Q: What does PET-OMat-S (machine-learned potential) give for a (100)-oriented surface of VTiO4 in Cmmm (6.4 Å film)?
A: The surface energy per unit area is 0.25 J/m².

Task: estimate the hybrid DFT (HSE06) result for ordered Zr1.5Hf1.5N4 in Imm2.
Answer: calculated maximum gap around the Fermi energy 1.774 eV and calculated energy gap between occupied and unoccupied states 1.774 eV

Task: estimate the rSCAN result for the (010) surface of CsGeBr2Cl in Cm (12.0 Å film).
Answer: valence band maximum below the vacuum level 6.06 eV

Q: What does DFT (LDA) give for a free-standing 2D crystal of romarchite (tin(II) oxide) (4 layers)?
A: The valence band maximum below the vacuum level is 4.36 eV.
As measured, SnO (P4/nmm) has an ionisation energy of 4.65 eV (film, p-type, measured in air, photoelectron spectroscopy in air).

Q: What does DFT (r2SCAN) give for NiCo2Fe3 in P4/mmm?
A: The density of electronic states g(E) within roughly 0.4 eV on either side of the Fermi level is 0.742 states/eV per atom, the spin polarization near the Fermi level is -64.07 % and the highest spin magnetic moment among all atomic sites is 2.997 μ_B.

Task: estimate the r2SCAN+rVV10 result for a (010)-oriented surface of NiPdCoFe3 in Amm2 (5.6 Å film) (remark: doubtful: it includes the strain energy of another functional's geometry).
Answer: surface energy per unit area 2.56 J/m²

Task: estimate the DFT (PBE) result for the (110) surface of 3C-SiC in F-43m (7.7 Å film, hydrogen-capped).
Answer: calculated electronic band gap 2.08 eV
In experiments on bulk SiC (3C, F-43m), the band gap is 2.2 eV (bulk).

Q: What does DFT (PBE) give for a (010)-oriented surface of VTaO5 in P21/m (7.5 Å film)?
A: The surface energy per unit area is 0.48 J/m².

Q: What does PET-OMat-S (machine-learned potential) give for B19 Mg0.5Cd0.5?
A: The volume per atom is 21.6 Å3/atom.
When MgCd (Pmma) is measured, the volume is 21.31 Å³/atom (diffraction).

Q: What does rev-vdW-DF2 give for neutral Li_i in ordered W0.5Mo0.5Te2 in P-6m2 (24-atom cell, from the pure elements)?
A: The defect formation energy is -0.03 eV.

Q: What does MACE-MPA-0 (machine-learned potential) give for a (11-20)-oriented surface of Co3Ge2 in P-6m2 (7.9 Å film)?
A: The surface energy per unit area is 1.45 J/m².

Task: estimate the WC result for a sheet of GeBi2Te4 (under +3% of biaxial strain in its plane).
Answer: calculated energy gap between occupied and unoccupied states 0.000 eV